r2SCAN meta-GGA run on GaAl3N4 in P-4m2, -1% biaxial strain in the (100) plane finished: c = 8.699 Å, ρ = 4.086 g/cc, mean nearest-neighbour (NN) spacing = 1.886 Å, minimum first-shell coordination distance d_min of Ga = 1.934 Å, longest center-to-vertex distance in the Ga coordination polyhedron = 1.940 Å, strain along the (100) plane normal = 0.519 %
r2SCAN meta-GGA run on NiAs-type MgTe in P6_3/mmc, hexagonal, +1.5% equibiaxial strain in (11-20) finished: c = 6.968 Å, ρ = 4.700 g/cc, mean nearest-neighbour (NN) spacing = 2.982 Å, minimum first-shell coordination distance d_min of Te = 2.982 Å, longest center-to-vertex distance in the Te coordination polyhedron = 3.019 Å, strain along the (11-20) plane normal = -1.047 % [measured: unstrained MgTe (wurtzite, P63mc): density 3.85 g/cm³]
r2SCAN meta-GGA run on BaYZn2Ge2 in P-3m1 (remark: doubtful: two programs disagree under PBEsol) finished: c = 9.047 Å
HSE06 hybrid DFT run on rhombohedral SnY2CaO6 in R3, rhombohedral, +3% equibiaxial strain in (10-10) finished: c = 15.40 Å, ρ = 5.007 g/cc, mean nearest-neighbour (NN) spacing = 2.145 Å, minimum first-shell coordination distance d_min of O = 2.072 Å, longest center-to-vertex distance in the O coordination polyhedron = 2.579 Å, strain along the (10-10) plane normal = -2.326 %
r2SCAN meta-GGA run on D022 Pt3V in I4/mmm, tetragonal, +2% equibiaxial strain in (100) finished: c = 8.062 Å, ρ = 17.62 g/cc, mean nearest-neighbour (NN) spacing = 2.728 Å, minimum first-shell coordination distance d_min of Pt = 2.728 Å, longest center-to-vertex distance in the Pt coordination polyhedron = 2.833 Å, strain along the (100) plane normal = -2.198 % [measured: unstrained Pt3V (I4/mmm): a = 3.861, c = 7.824 Å (diffraction)]
r2SCAN meta-GGA run on CuInGeS4 in I-4, +1% biaxial strain in the (100) plane finished: c = 10.19 Å, ρ = 3.979 g/cc, mean nearest-neighbour (NN) spacing = 2.282 Å, minimum first-shell coordination distance d_min of S = 2.236 Å, longest center-to-vertex distance in the S coordination polyhedron = 2.492 Å, strain along the (100) plane normal = -1.040 % [measured: unstrained CuInGeS4 (tetragonal): density 4.0777 g/cm³ (calculated from X-ray cell)]
r²SCAN+D3(BJ) run on orthorhombic AlPS4 in P222, orthorhombic (remark: doubtful: two programs disagree under rev-vdW-DF2) finished: c = 9.510 Å [measured: a = 5.61, b = 5.67, c = 9.05 Å (diffraction, on the paper's own axes)]
r2SCAN meta-GGA run on Ta6AgPd3 in Amm2 (remark: doubtful: two programs disagree under PBEsol) finished: c = 15.54 Å